{"formula": "hcp Rh", "sg": "P63/mmc", "xc": "rSCAN", "average volume per atom [Å³/atom]": 14, "experimental value": "Rh (Fm-3m): volume 13.75 Å³/atom (diffraction)"}
{"formula": "PbSi4C3Ge2", "sg": "#160", "xc": "r2SCAN+rVV10", "average volume per atom [Å³/atom]": 15}
{"formula": "Co3NiSi8", "sg": "Cmmm", "case": "-1.5% biaxial strain in the (001) plane", "xc": "GFN1-xTB (tight binding)", "average volume per atom [Å³/atom]": 14}
{"formula": "Ag3Cu3N2", "sg": "#115", "xc": "PET-OMat-S (machine-learned potential)", "average volume per atom [Å³/atom]": 17}
{"formula": "GeSc2Te4", "sg": "I-4m2", "xc": "MACE-MPA-0 (machine-learned potential)", "average volume per atom [Å³/atom]": 30}
{"formula": "Mo2NbN3", "sg": "P-6", "case": "-0.75% uniaxial strain along [0001]", "xc": "GGA-PBEsol", "average volume per atom [Å³/atom]": 11}
{"formula": "MnCoPdNi", "sg": "#47", "xc": "GGA-PBEsol", "average volume per atom [Å³/atom]": 12}
{"formula": "Sc4MnSi3", "sg": "#140", "xc": "GGA-PBE", "average volume per atom [Å³/atom]": 17}
{"formula": "Ga2BP3", "sg": "Imm2", "case": "at 10 GPa", "xc": "GGA-PBEsol", "average volume per atom [Å³/atom]": 16}
{"formula": "CuIn2SnO6", "sg": "#187", "xc": "GGA-PBEsol", "average volume per atom [Å³/atom]": 13}
{"formula": "BaMnGe2", "sg": "#139", "xc": "GGA-PBEsol", "average volume per atom [Å³/atom]": 23}
{"formula": "Janus SnSSe", "case": "uniaxial [11-20] strain of +1.2%", "xc": "PBEsol+D3", "average volume per atom [Å³/atom]": 24}
{"formula": "Ir2PtNi", "sg": "#156", "xc": "PET-OMat-S (machine-learned potential)", "average volume per atom [Å³/atom]": 14}
{"formula": "FePdPt2", "sg": "#123", "xc": "GGA-PBEsol", "remark": "not the ground state", "average volume per atom [Å³/atom]": 14}
{"formula": "Fe6SnGe2Si3", "sg": "#156", "case": "uniaxial [0001] strain of +3.6%", "xc": "GGA-PBEsol", "average volume per atom [Å³/atom]": 14}
{"formula": "PbZnSe2", "sg": "R-3m", "case": "at 1 GPa", "xc": "GGA-PBEsol", "average volume per atom [Å³/atom]": 23}
{"formula": "CuAu-type Ga0.5In0.5As", "case": "(001) plane strained biaxially by -0.5%", "xc": "r²SCAN", "average volume per atom [Å³/atom]": 25}
{"formula": "trigonal tellurium", "sg": "#152", "case": "uniaxial [1-100] strain of +1.2%", "xc": "LDA", "average volume per atom [Å³/atom]": 32, "experimental value": "unstrained Te (P3221): volume 33.77 Å³/atom (diffraction)"}
{"formula": "copper(II) selenide (CuSe)", "sg": "#131", "xc": "GGA-PBEsol", "average volume per atom [Å³/atom]": 21, "experimental value": "CuSe (P63/mmc): volume 19.31 Å³/atom (diffraction)"}
{"formula": "PtSi4", "sg": "#125", "case": "uniaxial [100] strain of -1.5%", "xc": "MACE-MPA-0 (machine-learned potential)", "average volume per atom [Å³/atom]": 15}
{"formula": "TaSiGe2", "sg": "#156", "xc": "GGA-PBEsol", "average volume per atom [Å³/atom]": 22}
{"formula": "Ni2Cu3Al5", "sg": "#123", "xc": "GGA-PBE", "average volume per atom [Å³/atom]": 13}
{"formula": "MgHfOs2C4", "sg": "P4mm", "xc": "PET-OMAD-S (machine-learned potential)", "average volume per atom [Å³/atom]": 12}
{"formula": "ordered Ga0.5Al0.5As0.5Sb0.5", "sg": "#160", "xc": "LDA", "average volume per atom [Å³/atom]": 25}